Simulation summary

Compound & Space group & System & Method & Remark & Result & experiment \\
\hline
Tm2S3 & Ia-3 & - & SCAN & - & formation energy from the elements -2.36 eV/atom & - \\
cubic Laves phase Fe$_{2}$Zr & - & - & r²SCANh & - & net magnetic moment μ 1.30 μB/atom & net moment = 1.05 μB/atom (at 4.2 K) \\
AgTi$_{2}$ & I4/mmm & - & r²SCAN+rVV10 & - & binding energy per atom relative to free atoms 4.38 eV/atom & - \\
orthorhombic PdS$_{2}$ & - & at the r²SCAN equilibrium geometry & CAM-B3LYP & - & theoretical band gap 3.99 eV & band gap = 0.7 eV \\
rock-salt SmTe & Fm-3m & 4f electrons treated as valence & r²SCAN+U & - & spin moment at the Sm site 5.95 μB & - \\
kagome-staircase Ni$_{3}$O$_{8}$V$_{2}$ & - & - & optB86b-vdW & - & isotropic shear modulus 64.6 GPa; E (polycrystalline average) 168 GPa; ν$_{iso}$ 0.299; elastic modulus C$_{11}$ 220 GPa; elastic modulus C$_{12}$ 97.5 GPa; elastic modulus C$_{13}$ 94.0 GPa & - \\
Br$_{3}$In & C2/m & - & PET-OMat (a learned potential that was trained on PBE), at its own relaxed structure and not DFT's & - & formation energy from the elements -0.85 eV/atom & formation enthalpy = -428.9 kJ/mol (298 K) \\
S$_{3}$Ti & P2$_{1}$/m & - & PBEsol & - & formation energy from the elements -1.07 eV/atom & - \\
scheelite F$_{4}$LiY & - & at the r²SCAN equilibrium geometry & HSE06 with spin-orbit coupling & - & theoretical minimum direct band gap 10.33 eV & band gap = 10.0 eV (scheelite) \\
β-GaS & - & - & r²SCAN+D4 & - & unit-cell parameter a 3.580 Å; lattice constant c 15.590 Å & a = 3.59, c = 15.49 Å (hexagonal, layered) \\
C15 LuFe2 & Fd-3m & - & PBE & - & spin moment at the Fe site 1.83 μB & ordered moment = 1.69 μB (polycrystal, for Fe, 4.2 K, 57Fe spin-echo NMR) \\
FeHoO$_{3}$ & Pnma & - & PBE+U & - & unit-cell parameter a 5.635 Å; lattice parameter b 7.692 Å; lattice constant c 5.297 Å & a = 5.591, b = 7.602, c = 5.278 Å (orthorhombic perovskite, 300 K, Pnma setting, powder X-ray diffraction, on the paper's own axes) \\
Cu3Au-type Cu$_{3}$Pd & - & - & PBE+D3 & - & unit-cell parameter a 3.659 Å & a = 3.662 Å (α', ordered Cu3Au type) \\
cubic BaO$_{3}$Sn & - & - & RPBE & - & total (electronic + ionic) dielectric constant 27.3 & static permittivity = 18 (298 K, at 2.5 MHz) \\
tetragonal SiU$_{3}$ & - & - & BEEF-vdW & - & unit-cell parameter a 6.019 Å; lattice constant c 8.573 Å & a = 6.029, c = 8.697 Å (SiU3 type, body-centered tetragonal) \\
LiN$_{3}$ & C2/m & - & r²SCAN+rVV10 & - & isotropic shear modulus 20.1 GPa; E (polycrystalline average) 52.2 GPa; ν$_{iso}$ 0.299; elastic modulus C$_{11}$ 80.7 GPa; elastic modulus C$_{12}$ 22.6 GPa; elastic modulus C$_{13}$ 18.8 GPa & - \\
rutile CoF$_{2}$ & - & - & vdW-DF-cx & - & unit-cell parameter a 4.646 Å; lattice constant c 3.207 Å & a = 4.7, c = 3.18 Å (rutile) \\
rhombohedral BiFeO3 & R3c & - & r²SCAN+rVV10 & - & unit-cell parameter a 5.559 Å; lattice constant c 13.735 Å & a = 5.564, c = 13.835 Å (296 K, diffraction) \\
Si & - & - & revPBE & - & elastic modulus C$_{33}$ 150 GPa; elastic modulus C$_{44}$ 73.7 GPa; elastic modulus C$_{66}$ 73.7 GPa & C33 = 165.7 GPa (single crystal, literature standard; sample axes, axes 1 and 2 not cube axes), C44 = 79.6 GPa (diamond, single crystal, pure) \\
H$_{3}$InO$_{3}$ & R-3 & - & optB88-vdW & - & unit-cell parameter a 11.380 Å; lattice constant c 6.892 Å & - \\
Ti2InC & P63/mmc & - & BLYP & without LO-TO splitting & top zone-centre optical mode 583 cm-1 & - \\
LiInS2 & Pna21 & - & B3LYP & - & theoretical minimum direct band gap 3.47 eV & band gap = 3.57 eV (orthorhombic, direct) \\
rock-salt ClLi & - & - & optB88-vdW & - & elastic modulus C$_{33}$ 61.5 GPa; elastic modulus C$_{44}$ 26.7 GPa; elastic modulus C$_{66}$ 26.7 GPa & C44 = 24.6 GPa (NaCl structure, single crystal, 298 K, adiabatic, ultrasonic) \\
CV$_{2}$ & Pbcn & - & r²SCAN+rVV10 & - & formation energy from the elements -0.58 eV/atom & CV2 (phase not stated): formation enthalpy = -146 kJ/mol (298 K) \\